Crystal, Space group, Method, Remark, Mean atomic volume [Å^3/atom], expt.
hexagonal Ga₃NiIr₂Ti₃, P-62m, HSE06 hybrid DFT, -, 14.5, -
monoclinic Sn₂Cd₂P₃Sb, C2, PET-MAD-S 1.6 (machine-learned potential), -, 27.6, -
tetragonal InAlO₂, I4mm, HSE06 hybrid DFT, -, 15.0, -
monoclinic AgPd₆Mn₂, C2/m, r2SCAN meta-GGA, not the ground state, 15.2, -
orthorhombic MoB, Pnma, SCAN+rVV10, -, 10.3, MoB (I41/amd): volume 10.23 Å³/atom (diffraction)
cubic V₆TeSe, Pm-3, AM05, -, 13.5, -
delta-Ni₂Al₃, -, r2SCAN+rVV10, -, 13.4, -
monoclinic Fe₃MnScLuC₄, C2, DFT (PBEsol), -, 10.4, -